First-principles data

Ga4S4TeSe in Cm, on the lattice of Al4S4TeSe
functional: HSE06+D3
calculated Eg^dir: 1.178 eV

tetragonal SnHg₃Se₄ in I4̄2m, uniaxial ε_[100] = +2%, ε⊥ = 0
functional: WC
remark: doubtful: the gap is so narrow that the bands may be crossed or inverted
calculated Eg^dir: 1.002 eV

rhombohedral MnZrO₃ in R3c, under biaxial strain of +1.5% in the (0001) plane, other dimensions fixed
functional: HSE06
calculated Eg^dir: 4.575 eV
largest single-site spin moment (m_max): 4.546 Bohr magnetons

orthorhombic BaSrRhH₅ in Imm2
functional: HSE06
remark: doubtful: the k-points may have missed a band edge, or a crossing of bands
calculated Eg^dir: 1.298 eV

PbHg2ZnTe4 in R3m
functional: mBEEF
calculated Eg^dir: 0.303 eV

stannite Cu2CdGeSe4 in I-42m, +2.4% uniaxial strain along [110]
functional: HSE06
calculated Eg^dir: 0.778 eV
measured: unstrained Cu2CdGeSe4 (tetragonal stannite, I-42m): band gap = 1.2 eV (single crystal, 300 K, optical absorption)

trigonal W₂CrSe₄Te₂ in P3m1, at p = 2 GPa
functional: HSE06
calculated Eg^dir: 1.250 eV

tetragonal LaPb₂TaO₆ in I4/m
functional: HSE06
calculated Eg^dir: 2.959 eV